First-principles data

With r2SCAN, we obtain for a neutral missing Y atom in NaYCoWO6 (space group P2_1, monoclinic) (40-atom cell) a net spin magnetisation per cell of 15 μ_B and a maximum local spin moment of 2.978 μ_B.
With HSE06, we obtain for Hf substituting for Sc (14-fold site) in Sc3VRu4 (space group P4/mmm) (1 in 12) an energy of substitution of -0.6 eV.
With mTASK, we obtain for SrScAgTe3 (space group Cmcm, orthorhombic) an absorption edge at α = 10 μm⁻¹ of 2.366 eV, a 589 nm reflectivity of 27.77 %, a n(589 nm) of 3.217, an imaginary refractive index (589 nm) of 0.177, a n(193 nm) of 2.002 and an imaginary refractive index (193 nm) of 1.573.
Calculations on a (10-10) thin film of La2PdAl6 (about 10 Å thick (on the ordered crystal's own axes)) with optB88-vdW yield a theoretical VBM–CBM gap of 0.0 eV.
Calculations on Ti substituting for Zr in Zr2PtSi2 (space group C2/m, monoclinic) (1 in 14) with r²SCAN+SOC (remark: doubtful: it includes the strain energy of another functional's geometry) yield an energy of substitution of 0.7 eV.
With r2SCAN, we obtain for Al8P5As3 (space group Cm) an a-axis length of 12.88 Å, a cell parameter along the b axis of 7.838 Å and a lattice parameter c of 6.784 Å.
Calculations on the Sr2Ni4GeSi (10-10) surface (space group P-3m1, trigonal) (10.5 Å film) with HSE06 yield a theoretical VBM–CBM gap of 0.0 eV.
Calculations on Cd2HgSeTe2 (space group I-4m2, tetragonal) with r2SCAN yield an elastic stiffness coefficient c44 of 20.32 GPa, a VRH Poisson's ratio of 0.353, a polycrystalline longitudinal sound velocity of 3.152 km/s, a polycrystalline transverse sound velocity of 1.500 km/s and a Debye characteristic temperature from elastic data of 156.4 K.
With optB86b-vdW, we obtain for the (0001) surface of Ru (space group R-3m) (17.1 Å film) a theoretical VBM–CBM gap of 0.0 eV. Experimentally, bulk Ru (phase not stated) has a band gap of 0 eV (a metal, no gap).
Calculations on the MnCo5Ga2 (100) surface (space group I4/mmm, tetragonal) (10.0 Å film) with r2SCAN yield a work function of 4.8 eV.
Calculations on the Y2Pt2In3 (110) surface (space group C2/m, monoclinic) (11.9 Å film) with r²SCAN+SOC yield a work function of 3.5 eV.
Calculations on Zr substituting for Fe in L12 Ni3Fe (1 in 8) with r²SCAN+rVV10 yield a mean density of states in a window of roughly ±0.4 eV centred on EF of 0.568 states/eV per atom, a spin polarisation in the vicinity of the Fermi level of -54.10 %, a net spin magnetisation per cell of 37.63 μ_B and a maximum local spin moment of 3.286 μ_B.
With PBEsol, we obtain for Nb2MoZn (space group P4/mmm, tetragonal) a mean density of states in a window of roughly ±0.4 eV centred on EF of 0.577 states/eV per atom.
With r²SCAN+D3(BJ), we obtain for a freestanding sheet of ZrSnS2Te2 (space group Pm, monoclinic) (3 layers) an average nearest-neighbour interatomic distance of 2.662 Å, a thickness between the outermost atoms of 16.21 Å and a mean interlayer spacing ⟨d⟩ of 6.470 Å.
With r2SCAN, we obtain for WMoSSe3 (space group Pm, monoclinic) a theoretical VBM–CBM gap of 1.0 eV.
With r²SCAN+rVV10, we obtain for the La2Ni3Ge (11-20) surface (space group P-6m2, hexagonal) (6.1 Å film) a work function of 3.5 eV.
With PBEsol, we obtain for the Er2O2Se (11-20) surface (space group P-3m1, trigonal) (3.7 Å film) an electron affinity (EA) of 4.4 eV.
Calculations on Sb substituting for S (site 2 of 3) in Mg2Cd3S3Te2 (space group Cm) (1 in 9) with HSE06 (remark: doubtful: it includes the strain energy of another functional's geometry) yield an energy of substitution of 2.6 eV.
With PBEsol, we obtain for Sc3Ru2Cu (space group P4/mmm) a mean density of states in a window of roughly ±0.2 eV centred on EF of 0.592 states/eV per atom, a modulus of rigidity (Hill average) of 55.62 GPa, a Young's modulus (Voigt–Reuss–Hill average) of 146.1 GPa, an elastic stiffness coefficient c11 of 235.4 GPa, an elastic stiffness coefficient c12 of 83.41 GPa and an elastic stiffness coefficient c13 of 90.56 GPa.
Calculations on the Ca4S3 (10-11) surface (space group R-3m, rhombohedral) (6.8 Å film) with LDA (remark: doubtful: it includes the strain energy of another functional's geometry) yield a surface energy of 1.1 J m-2.
With r²SCAN+rVV10, we obtain for MgV2O4 (space group I4_1/amd, tetragonal) (remark: not the ground state) a mean density of states in a window of roughly ±0.4 eV centred on EF of 0.510 states/eV per atom, a spin polarisation in the vicinity of the Fermi level of 99.39 % and a maximum local spin moment of 1.642 μ_B. When it is measured, the ordered moment is 0.7 μB (for V, neutron diffraction).
Calculations on H substituting for O (next to 1 Cu and 2 Mo) in CuMoO4-III (6.25% H) with r2SCAN (remark: not the ground state) yield an a-axis length of 4.698 Å, a cell parameter along the b axis of 4.850 Å, a lattice parameter c of 5.859 Å, a mean dopant-site bond length (CN = 3) of 2.012 Å and a relative change in volume per atom of -0.922 %.
With r2SCAN, we obtain for a neutral missing Ir atom (4-fold site) in NpIr2Si2 (space group P4/nmm, tetragonal) (40-atom cell) (remark: not the ground state) a mean density of states in a window of roughly ±0.4 eV centred on EF of 0.718 states/eV per atom, a spin polarisation in the vicinity of the Fermi level of 37.52 %, a net spin magnetisation per cell of 28.8 μ_B and a maximum local spin moment of 3.614 μ_B.
With r2SCAN, we obtain for Ca3Ni2O6 (space group I4/mmm) a mean density of states in a window of roughly ±0.4 eV centred on EF of 0.284 states/eV per atom, a spin polarisation in the vicinity of the Fermi level of 49.04 % and a maximum local spin moment of 0.825 μ_B.
With DD-r²SCANH, we obtain for a neutral missing Rb atom (site 2 of 2) in Rb4KI5 (space group Immm, orthorhombic) (30-atom cell) a net spin magnetisation per cell of 1 μ_B and a maximum local spin moment of 0.197 μ_B.
With PBEsol, we obtain for Ta7VC8 (space group P-1, triclinic) a mean density of states in a window of roughly ±0.4 eV centred on EF of 0.348 states/eV per atom.
Calculations on the Li2NbF6 (10-10) surface (space group P-31m, trigonal) (12.8 Å film) with LDA (remark: doubtful) yield a work function of 3.2 eV.
With PET-MAD-S 1.6 (machine-learned potential), we obtain for neutral Sn on the Au site in AuCuNi3Sn2 (space group P1, triclinic) (35-atom cell, from the pure elements) a defect formation energy of -0.4 eV.
Calculations on the (110) surface of MgAuSb (space group F-43m) (9.1 Å film) with r²SCAN+D3(BJ) yield a work function of 4.0 eV.
Calculations on the (10-11) surface of V3Mn2Al2 (space group R-3m) (7.0 Å film) with r2SCAN (remark: doubtful) yield a work function of 4.3 eV.
With PBEsol, we obtain for Ba substituting for K in KBe2BO3F2 (space group R32, rhombohedral) (1 in 4) an energy of substitution of 0.8 eV.
With r2SCAN, we obtain for the CaHfNi2 (110) surface (space group P4/mmm, tetragonal) (9.1 Å film) (remark: doubtful) a mean density of states in a window of roughly ±0.2 eV centred on EF of 0.669 states/eV per atom.